First-principles data

[MACE-MPA-0 (machine-learned potential)] Ag12InAu3 in Fmm2: cell volume per atom = 18.2 Å^3/atom
[MACE-MPA-0 (machine-learned potential)] Ni2Zr2Ge3 in Cmcm: cell volume per atom = 15.9 Å^3/atom
[PBEsol] In5N4P in R3m: cell volume per atom = 17.2 Å^3/atom
[PBEsol] MnPdS2 in R-3m (remark: doubtful: it relaxed to a cell whose proportions differ from the given one's by over 8%): cell volume per atom = 15.2 Å^3/atom
[r²SCAN] NdPt in Cmcm: cell volume per atom = 23.9 Å^3/atom [observed: volume 23.51 Å³/atom (diffraction)]
[r2SCAN+D3(BJ)] Sc6PAs5 in C2/m: cell volume per atom = 19.8 Å^3/atom
[PBEsol] MoIr2Al in P4/mmm: cell volume per atom = 14.0 Å^3/atom
[PBEsol] PtAl4Si in R-3m: cell volume per atom = 17.4 Å^3/atom
[PET-MAD-S 1.6 (machine-learned potential)] ZnO in R3m: cell volume per atom = 11.8 Å^3/atom [observed: ZnO (P63mc): volume 11.90 Å³/atom (293 K, diffraction)]
[PET-OMat-S (machine-learned potential)] Li2MgZnN2 in R3m: cell volume per atom = 10.2 Å^3/atom
[SCAN+rVV10] BeZn3Te3S in R3m (remark: doubtful: the cell isn't fully relaxed): cell volume per atom = 24.1 Å^3/atom
[r²SCAN] Pt5Al in P4/mmm: cell volume per atom = 14.9 Å^3/atom
[PBEsol] ZrPdGe in Pnma: cell volume per atom = 16.7 Å^3/atom
[HSE06] Pd3PtIn4 in Im-3m: cell volume per atom = 17.5 Å^3/atom
[r²SCAN] Zr2Ir2GaAl in Amm2: cell volume per atom = 17.1 Å^3/atom
[r2SCAN+rVV10] SnBiSbTe4 in P2/m: cell volume per atom = 33.4 Å^3/atom